We ran r2SCAN on ordered Mg0.5Zn0.5SiO3 in Cm and found that its cell volume per atom is 9.7 Å³ per atom.
When ordered Ga0.4Al0.6As0.8P0.2 in R3m is calculated with GFN1-xTB (tight binding), the cell volume per atom is 22.3 Å³ per atom.
We ran r²SCAN+rVV10 on HfTa2NbC4 in Cmmm and found that its cell volume per atom is 11.4 Å³ per atom.
When InCu3O2 in Pmma (pressure: 16 GPa) is calculated with PBE, the cell volume per atom is 12.3 Å³ per atom.
When ordered Cd0.5Zn0.5Se in Pmc21 is calculated with PET-OMAD-S+D3(BJ) (machine-learned potential), the cell volume per atom is 24.3 Å³ per atom.
When ordered WS0.5Se1.5 in P3m1 is calculated with PBE+D3(BJ), the cell volume per atom is 19.2 Å³ per atom.
When HgPbSTe in R3m is calculated with r2SCAN, the cell volume per atom is 28.8 Å³ per atom.
When NbMoCSi in R3m (under biaxial strain of -2.4% in the (11-20) plane) is calculated with PBEsol, the cell volume per atom is 13.1 Å³ per atom.
When InGa6As7 in R3m (+1.6% biaxial strain in the (11-20) plane) is calculated with PET-MAD-S 1.6+D3(BJ) (machine-learned potential), the cell volume per atom is 23.8 Å³ per atom.
When HfSi3O8 in R3m is calculated with SevenNet-0 (machine-learned potential), the cell volume per atom is 20.1 Å³ per atom.
We ran SevenNet-l3i5 (machine-learned potential) on TaWSi4 in C2/m (-1.5% uniaxial strain along [100]) and found that its cell volume per atom is 14.2 Å³ per atom.
When ordered Na0.5Li0.5TaO3 in R3 is calculated with PBE, the cell volume per atom is 12.5 Å³ per atom.
We ran PBE on ScTi3C4 in Cmmm (-1.5% biaxial strain in the (010) plane) and found that its cell volume per atom is 10.5 Å³ per atom.
We ran MACE-MPA-0 (machine-learned potential) on LiSnNO in Pca21 and found that its cell volume per atom is 13.5 Å³ per atom.
We ran PET-OMAD-S (machine-learned potential) on bixbyite In2O3 in Ia-3 and found that its cell volume per atom is 13.2 Å³ per atom. Measurements on it find a volume of 12.94 Å³/atom (diffraction).
When In4AlBP6 in P3m1 is calculated with PET-OMAD-S (machine-learned potential), the cell volume per atom is 22.2 Å³ per atom.
We ran PBEsol on SnSi2O6 in C222 and found that its cell volume per atom is 16.3 Å³ per atom.
We ran rigid-ion Morse (force field) on ordered Si0.5Ge0.5O2 in Cmmm (+1.5% uniaxial deformation along [001]) and found that its cell volume per atom is 8.9 Å³ per atom.
When Ta3Nb2C5 in I4/mmm is calculated with PET-MAD-S 1.6 (machine-learned potential), the cell volume per atom is 11.2 Å³ per atom.
We ran PBEsol on hexagonal tantalum disilicide (under biaxial strain of -0.75% in the (11-20) plane) and found that its cell volume per atom is 14.2 Å³ per atom. In experiments on unstrained TaSi2 (P6422), the volume is 14.47 Å³/atom (diffraction).
We ran GFN1-xTB (tight binding) on Al5P4Bi in I-4 and found that its cell volume per atom is 24.0 Å³ per atom.
When TaNb2N3 in P-62m is calculated with PBE, the cell volume per atom is 10.7 Å³ per atom.
We ran rev-vdW-DF2 on PbWS3Se in P3m1 (pressure: 3 GPa) and found that its cell volume per atom is 20.4 Å³ per atom.
When GaP (gallium phosphide) in R-3m (under biaxial strain of +0.5% in the (11-20) plane) is calculated with GFN1-xTB (tight binding), the cell volume per atom is 23.7 Å³ per atom. In experiments on unstrained GaP (F-43m), the volume is 20.24 Å³/atom (diffraction).